Computed values

- trigonal GaAlAs2 (P-3m1, trigonal): r2SCAN near-Fermi-level density of states (DOS, window half-width ≈ 0.2 eV) 0.321 states/eV per atom, average vF 6.941 10⁵ m/s
- ZnV2O4 (I41/amd), Cr substituting for V, 1 in 8: PBEsol near-Fermi-level density of states (DOS, window half-width ≈ 0.4 eV) 0.557 states/eV per atom, spin polarization near EF 0.80 %, net magnetic moment of the simulation cell (spin only) 1.224 Bohr magnetons, max. atomic spin moment ms 2.419 Bohr magnetons
- hexagonal ZrMn6AlIn4Sn (P-6m2, hexagonal): PET-OMat-S (machine-learned potential) cell volume per atom 17.2 Å³/atom
- monoclinic K2MoO2S2 (C2/c, monoclinic), neutral missing oxygen atom (v(O)), 28-atom cell, from the pure elements: PBEsol ΔEf 4.24 eV
- WAl3 (Pmm2), neutral Al vacancy (site 3 of 3), 32-atom cell: OFR2 near-Fermi-level density of states (DOS, window half-width ≈ 0.4 eV) 0.366 states/eV per atom
- orthorhombic Ir5RhAl6 (Cmmm, orthorhombic): HSE06 computed E_gap 0.00 eV
- rhombohedral RbK2Ag3Sb2 (R-3m, rhombohedral), neutral missing rubidium atom (v(Rb)), 32-atom cell, from the pure elements: HSE06 (remark: doubtful: it includes the strain energy of another functional's geometry) ΔEf 2.33 eV
- LaAuSi (P-6m2), (11-20) surface, 10.8 Å film: HSE06 (remark: doubtful: it includes the strain energy of another functional's geometry) surface formation energy 1.28 J m⁻²
- trigonal Mn2GeI6 (P-31m, trigonal), neutral missing manganese atom (v(Mn)), 27-atom cell: r²SCAN+rVV10 (remark: not the ground state) net magnetic moment of the simulation cell (spin only) 23 Bohr magnetons, max. atomic spin moment ms 4.601 Bohr magnetons
- InGa6P7 (R3m), neutral Ga vacancy (site 5 of 6), 42-atom cell: r2SCAN mean radial displacement of the defect's first coordination shell (positive outward) -0.067 Å, largest displacement magnitude among host-lattice atoms 0.077 Å
- Ba7SrPb2Te10 (Amm2): r2SCAN formation energy from the elements -1.77 eV/atom
- monoclinic CdHgGeTe4 (C2, monoclinic): PBEsol direction-averaged hole mass mh (harmonic mean) 0.159 m0, ΔH_mix relative to Hg2GeTe4 (I-42m) and Cd2GeTe4 (I-42m) 0.951 meV per atom
- hexagonal V2GaC (P63/mmc, hexagonal), (11-20) facet, 5.8 Å film: LDA computed E_gap 0.00 eV
- orthorhombic MgPt4NiPd3 (Fmm2, orthorhombic): EAM (force field) G_VRH 54.38 GPa, Hill Young's modulus EH 149.5 GPa, frequency of the highest optical mode at Γ in the computed cell 385.2 cm⁻¹, ΔH_mix relative to MgPt4Pd4 (I4/mmm) and MgPt4Ni4 (I4/mmm) 5.788 meV per atom, Poisson's ratio (Hill) 0.374, vL (polycrystal) 4.290 km/s
- defect chalcopyrite CdAl2S4, germanium atom occupying an aluminum lattice site (Ge(Al)) (site 2 of 2), 1 in 10: SevenNet-0+D3(BJ) (machine-learned potential) ΔE_sub 2.06 eV
- Ag2Cu3Al8 (Cmmm): r2SCAN near-Fermi-level density of states (DOS, window half-width ≈ 0.4 eV) 0.241 states/eV per atom
- monoclinic Mg2AgInS4 (Cm, monoclinic): MS2 computed E_gap 0.94 eV
- YHBrI, ultrathin sheet: PBEsol (remark: doubtful) ionisation energy 6.04 eV
- monoclinic Cs2CdI4 (P21/m, monoclinic): HSE06 lattice constant a 8.294 Å, b-axis lattice constant 8.584 Å, lattice parameter c 11.03 Å [experiment: a = 7.827, b = 8.397, c = 11.05 Å (diffraction, on the paper's own axes)]
- Sc5MoN6 (C2/m), (010) surface, 4.7 Å film: HSE12s near-Fermi-level density of states (DOS, window half-width ≈ 0.2 eV) 0.413 states/eV per atom
- MgZrIrCo (F-43m): HSEsol near-Fermi-level density of states (DOS, window half-width ≈ 0.4 eV) 0.192 states/eV per atom
- tetragonal HfTi2Al2 (P4/mbm, tetragonal), (100) facet, 14.7 Å film: PBEsol work function 3.93 eV
- orthorhombic ZrTiAs2Te2 (Imm2, orthorhombic), neutral missing titanium atom (v(Ti)), 30-atom cell: HSE06 near-Fermi-level density of states (DOS, window half-width ≈ 0.4 eV) 0.314 states/eV per atom
- eitelite Na2MgC2O6, gallium atom occupying a carbon lattice site (Ga(C)), 1 in 8: r2SCAN ΔE_sub 3.27 eV